First-principles data

NdNi4Si [Cmmm] by DFT-r2SCAN → calculated band gap 0.00 eV
TiSe2 [P63mc] by TM → calculated band gap 0.00 eV [experimental value: TiSe2 (1T, normal state (1x1x1), P-3m1): band gap 0.07 eV (300 K, earlier equilibrium experiments)]